Computed values

crystal & space group & expt. & functional & result \\
\hline
Ga2Ni2Si & P-3m1, No. 164 & - & r2SCAN & volume 13 Å³ per atom \\
SrCrO4 & Cmcm & SrCrO4 (P21/c): volume 14.26 Å³/atom (diffraction) & r2SCAN & volume 16 Å³ per atom \\
ScMg2Ir & Cmcm & - & r2SCAN & resistivity times mean free path along worst axis 23.1 ×10⁻¹⁶ Ω m² \\
PtZnZr4 & I422, No. 97 & - & r2SCAN & electrons per atom (filled shells, Zr 4d) 3.1; band centre from the Fermi level (filled shells, Zr 4d) -1.39 eV; electrons per atom (filled shells, Pt 5d) 8.9; band centre from the Fermi level (filled shells, Pt 5d) -4.21 eV; electrons per atom (filled shells, Zn 3d) 9.9; band centre from the Fermi level (filled shells, Zn 3d) -7.32 eV \\